{"formula": "C4H9PO4Se", "sg": "Pc", "xc": "PET-OMat-S+D3(BJ) (machine-learned potential)", "atomic volume [Å³ per atom]": 11}
{"formula": "palmierite-type Ba3Nb2O8", "xc": "DFT-LDA", "remark": "doubtful: it includes the strain energy of another functional's geometry", "ΔHf [eV/atom]": -3.1}
{"formula": "InGa3AsPSb2", "sg": "I2_12_12_1, orthorhombic", "xc": "r²SCAN", "calculated min. direct gap [eV]": 0.272}
{"formula": "BaCu2SnGe", "sg": "I4mm, tetragonal", "case": "biaxially strained by -1.2% in the (001) plane", "xc": "optB88-vdW", "D(E) averaged from about 0.2 eV below to about 0.2 eV above EF [states/eV per atom]": 0.385}
{"formula": "K2ScTlCl6", "sg": "R3", "case": "R3 order with 80% unlike pairs", "xc": "DFT-LDA", "calculated bandgap energy [eV]": 3.4}
{"formula": "Ni2GaS4", "sg": "Fd-3m, cubic", "xc": "HSEsol", "calculated bandgap energy [eV]": 0.0}
{"formula": "Rh4Ir2In2BC", "sg": "I4/mmm, tetragonal", "xc": "PET-OMat-S (machine-learned potential)", "atomic volume [Å³ per atom]": 14}
{"formula": "Pt5Ag3", "sg": "Amm2", "case": "+1% biaxial strain in the (001) plane, other dimensions held", "xc": "HSE", "calculated bandgap energy [eV]": 0.0}
{"formula": "C4H6O2S2", "sg": "P-1, triclinic", "case": "P = 4.5 GPa", "xc": "DD-r²SCANH", "calculated min. direct gap [eV]": 4.939}
{"formula": "Cd5HgS5Te", "sg": "P3m1", "xc": "rev-vdW-DF2", "remark": "doubtful: it includes the strain energy of another functional's geometry", "ΔHf [eV/atom]": -0.5}
{"formula": "Au8Ag", "sg": "I4/mmm, tetragonal", "xc": "GGA-PBEsol", "atomic volume [Å³ per atom]": 17}
{"formula": "C6H4Br2O2Se", "sg": "Pc", "measured": "volume 13.96 Å³/atom (120 K, diffraction)", "xc": "rVV10", "atomic volume [Å³ per atom]": 14}
{"formula": "Zn2GaAl", "sg": "C2/m, monoclinic", "case": "biaxially strained by -1.2% in the (001) plane", "xc": "r²SCAN", "atomic volume [Å³ per atom]": 15}
{"formula": "MgHgZn2Te4", "sg": "Amm2, orthorhombic", "case": "biaxially strained by -2% in the (010) plane", "xc": "r²SCAN", "atomic volume [Å³ per atom]": 31}
{"formula": "VIr4Ge3", "sg": "I4/mmm, tetragonal", "xc": "SCAN", "atomic volume [Å³ per atom]": 14}
{"formula": "Ag2CuS2", "sg": "P21/c", "case": "at 16 GPa", "xc": "rMS-RPBEl", "D(E) averaged from about 0.2 eV below to about 0.2 eV above EF [states/eV per atom]": 0.336}
{"formula": "C22H18B2", "sg": "P2_1/c, monoclinic", "xc": "r²SCAN+D3(BJ)", "remark": "doubtful: the cell isn't fully relaxed", "effective mass of electrons [m_0]": 2.00}
{"formula": "C4H6N6O3", "sg": "C2/c", "case": "+2.4% biaxial strain in the (001) plane, other dimensions held", "xc": "HISS", "calculated min. direct gap [eV]": 4.100}
{"formula": "C4H6AuF6N2P", "sg": "Pa-3, cubic", "case": "uniaxial strain ∥ [110]: +1%", "xc": "r²SCAN+D3(BJ)", "remark": "doubtful: the cell may not be fully relaxed", "energy relative to the unstrained structure [meV per atom]": -0.043}
{"formula": "Ba3V2O7", "sg": "I4/mmm, tetragonal", "case": "non-spin-polarized", "xc": "r²SCAN", "D(E) averaged from about 0.4 eV below to about 0.4 eV above EF [states/eV per atom]": 0.361, "ΔE with respect to the FM-initialized state [meV per V atom]": 147.9}
{"formula": "CdHgZn2Te4", "sg": "Pmm2, orthorhombic", "case": "Pm site ordering, fraction of unlike pairs = 62%", "xc": "MACE-MPA-0+D3(BJ) (machine-learned potential)", "total energy minus that of the Pm configuration in which 46% of pairs are unlike [meV per atom]": 3.280}
{"formula": "VCrB2", "sg": "Amm2, orthorhombic", "xc": "r²SCAN", "ρ [g/cc]": 6.019, "mean nearest-neighbor separation [Å]": 1.981, "a-axis length [Å]": 2.927, "cell length b [Å]": 2.973, "c-axis lattice parameter [Å]": 7.896, "average of the 7 shortest interatomic distances from the Cr site [Å]": 2.212}
{"formula": "MnV5B8", "sg": "C2, monoclinic", "case": "biaxially strained by -1.5% in the (100) plane", "xc": "GGA-PBEsol", "calculated bandgap energy [eV]": 0.0}
{"formula": "AgNCO", "sg": "Cmcm, orthorhombic", "xc": "HSE", "calculated min. direct gap [eV]": 3.469}